Benchmark for Li3As (P63/mmc)

Lattice constant a: calculated: PBE 4.364 Å; PBEsol 4.33 Å; r2SCAN 4.342 Å | lab: 4.396 Å (Na3As type); 4.39 Å (Na3As type); 4.378 Å (293 K, powder X-ray diffraction)
Formation energy: calculated: HSE06+D3 -0.881 eV/atom; r²SCANh -0.844 eV/atom; PBE -0.725 eV/atom; r2SCAN -0.823 eV/atom; rSCAN -0.827 eV/atom; SCAN -0.809 eV/atom; r²SCAN+rVV10 -0.815 eV/atom; PET-OMat-S (machine-learned potential) -0.721 eV/atom; HSE06 -0.801 eV/atom; r²SCAN+U+rVV10 -0.815 eV/atom; BEEF-vdW -0.719 eV/atom; PBEsol+D3 -0.756 eV/atom; PBEsol -0.715 eV/atom; PET-OMAD-S (machine-learned potential) -0.713 eV/atom | lab: -340 kJ/mol, or -0.881 eV/atom (formation enthalpy)
Volume: calculated: BEEF-vdW 15.89 Å³/atom; revPBE+D3(BJ) 14.02 Å³/atom; RPBE 16.97 Å³/atom; PBEsol 15.69 Å³/atom; PET-MAD-S 1.6 (machine-learned potential) 15.91 Å³/atom; HSE06 15.79 Å³/atom; AM05 15.97 Å³/atom; PBE 16.1 Å³/atom; r²SCANh 15.89 Å³/atom; LDA 15.17 Å³/atom; r²SCAN+rVV10 15.82 Å³/atom; PET-OMAD-S (machine-learned potential) 15.74 Å³/atom; r2SCAN 15.95 Å³/atom; rSCAN 15.98 Å³/atom | lab: 16.27 Å³/atom (diffraction)